DFT results

We ran r2SCAN on cubic Pt<sub>2</sub>Nb (space group Fd-3m) and found that its cell volume per atom is 16.5 Å^3/atom. When Pt2Nb (Immm) is measured, the volume is 15.60 Å³/atom (diffraction).

We ran PET-OMat-S (machine-learned potential) on rhombohedral Hf<sub>3</sub>Te<sub>2</sub>Se (space group R32) and found that its cell volume per atom is 22.3 Å^3/atom.

We ran PET-OMAD-S (machine-learned potential) on rhombohedral Zn<sub>7</sub>STe<sub>6</sub> (space group R-3m) and found that its cell volume per atom is 21.6 Å^3/atom.

We ran PBEsol on tetragonal ZnMgSe<sub>2</sub> (space group I-42d) and found that its cell volume per atom is 24.2 Å^3/atom.

We ran PBEsol on ordered Rb1.5K0.5SrPb (space group Pm, no. 6) and found that its cell volume per atom is 51.2 Å^3/atom.

We ran OFR2 on Y2Pd3ZnSi4 (space group P-4m2) and found that its cell volume per atom is 16.8 Å^3/atom.

When orthorhombic AlGaZn<sub>2</sub>La (space group Imm2) (at a pressure of 8 GPa) is calculated with PBEsol, the cell volume per atom is 17.6 Å^3/atom.

When hexagonal close-packed nickel is calculated with r²SCAN+rVV10, the cell volume per atom is 10.5 Å^3/atom. In the lab, Ni (Fm-3m) shows a volume of 10.94 Å³/atom (293 K, diffraction).

When monoclinic Ni<sub>7</sub>V<sub>2</sub> (space group C2/m) is calculated with SevenNet-l3i5 (machine-learned potential), the cell volume per atom is 11.2 Å^3/atom.

When L12 Cu<sub>3</sub>Pd (space group Pm-3m) (-0.75% [110] uniaxial strain) is calculated with PET-OMat-S (machine-learned potential), the cell volume per atom is 12.7 Å^3/atom. Experimentally, unstrained Cu3Pd (Pm-3m) has a volume of 12.56 Å³/atom (diffraction).

When monoclinic Al<sub>2</sub>Ga<sub>4</sub>P<sub>3</sub>As<sub>3</sub> (space group Pm) (+1.2% [100] uniaxial strain) is calculated with r2SCAN, the cell volume per atom is 21.7 Å^3/atom.

When tetragonal AlCuCo<sub>2</sub> (space group P4/mmm) is calculated with PET-OMat-S (machine-learned potential), the cell volume per atom is 11.4 Å^3/atom.

We ran HSE06 on tetragonal Cu<sub>5</sub>Ru<sub>3</sub>Ti<sub>8</sub> (space group P4mm) and found that its cell volume per atom is 14.4 Å^3/atom.

We ran OFR2 on IrMn7 (space group Fm-3m) (remark: doubtful) and found that its cell volume per atom is 11.3 Å^3/atom.

We ran PBEsol on InGa2Al3As6 (space group P3m1) (+1.6% uniaxial strain along [11-20]) and found that its cell volume per atom is 24.0 Å^3/atom.

We ran BEEF-vdW on Sr4PdCuZn2 (space group P-6m2) and found that its cell volume per atom is 34.4 Å^3/atom.